crystal, symmetry, system, experimental value, theory, remark, calculated energy band gap [eV]
C6H12Cl2HgN4S3, P-1, -, -, rVV10, doubtful: the cell isn't fully relaxed, 1.8
shandite-type Pb2Rh3S2, -, "biaxial ε_∥ = -1.6%, (0001) plane", -, optB88-vdW, -, 0.0
Cs2CdGeO4, I-4, -, -, DFT (r2SCAN), -, 3.1
LaYO3, R-3, +1.5% biaxial strain in the (11-20) plane, -, hybrid DFT (HSE06), -, 5.5
Cr4Ru, I4/m, -, -, DFT (r2SCAN), -, 0.0
AlB2-type ScB2, P6/mmm, -, "band gap 0 eV (a metal, no gap)", DFT (PBEsol), -, 0.0
Pd8TaZr, Cmmm, -, -, hybrid DFT (HSE06), -, 0.0
HfSn3SSe7, Cm, -, -, hybrid DFT (HSE06), -, 0.5
SnZnY, P63/mmc, "biaxial ε_∥ = -0.5%, (0001) plane", -, DFT (r2SCAN), -, 0.0
H4MnAs3NS6, R3, "biaxial ε_∥ = +1.5%, (0001) plane", unstrained H4MnAs3NS6 (R3): band gap 2.08 eV (optical absorption edge), r2SCAN0, -, 4.0
CsLiTeBr4Cl2, C2, at 4 GPa, -, hybrid DFT (HSE06), -, 3.1
C8H18N2O4, C2/m, P = 1 GPa, -, r2SCAN+D3(BJ), -, 5.4